Calculated properties

* MgPb3Se2Te2 [R3m], -2% biaxial strain in the (10-10) plane: PET-OMat-S (machine-learned potential) E_strained − E_unstrained 4.657 meV/atom, direction-averaged in-plane stress σ_ip (positive for tension) -1.258 GPa
* C54 TiGe2 [Fddd, #70], under biaxial strain of -0.5% in the (010) plane: r²SCAN+SOC mean density of states in a window of roughly ±0.2 eV centred on E_F 0.330 states/eV per atom, E_strained − E_unstrained 0.880 meV/atom, direction-averaged in-plane stress σ_ip (positive for tension) -1.869 GPa
* YScOS2 [P4/nmm, #129]: MS0 hole conductivity effective mass (directional harmonic mean) 0.958 m_0
* CoPt2Pd2 [I4/mmm, #139]: v2-sregTM net spin moment 0.60 μB/atom
* HBr3 [P2_1/m, #11]: DFT (LDA) calculated band gap E_g 0.26 eV
* VTi5ZrN7 [R3m, #160]: SevenNet-l3i5 (machine-learned potential) (remark: without LO-TO splitting) ω_max(Γ) 634 cm-1
* Ga3AlN4 [P3m1, #156], uniaxially strained by -1.6% along [0001]: DFT (r2SCAN) mean transverse strain ε_trans 0.326 %
* Ni3AgCuGa3 [Pmm2], -1.5% biaxial strain in the (100) plane: DFT (r2SCAN) average volume per atom 12.8 Å³ per atom
* Na2AgPd3Al4 [P-4m2, #115]: DFT-PBEsol calculated band gap E_g 0.00 eV
* VF3Cl [Pm-3m, #221]: DFT (r2SCAN) heat of formation -2.17 eV/atom
* Co3CuSe4S4 [C2/m, #12]: r²SCAN+rVV10 mean density of states in a window of roughly ±0.4 eV centred on E_F 0.461 states/eV per atom
* CaAl2 [R-3m]: WC mean density of states in a window of roughly ±0.2 eV centred on E_F 0.487 states/eV per atom, average v_F 6.757 10⁵ m/s
* C6H18N8O6S2 [P-1, #2], under biaxial strain of -2.4% in the (001) plane: SevenNet-0+D3(BJ) (machine-learned potential) average volume per atom 8.9 Å³ per atom; vs observed: unstrained C6H18N8O6S2 (P-1): volume 9.19 Å³/atom (100 K, diffraction)
* CaCrCl6 [R-3, #148]: hybrid DFT (HSE06) (remark: doubtful) calculated band gap E_g 0.98 eV
* TeAs2 [P-3m1]: r²SCAN+D3(BJ) average volume per atom 24.7 Å³ per atom
* Si2CO6 [C2]: DFT-PBEsol average volume per atom 10.4 Å³ per atom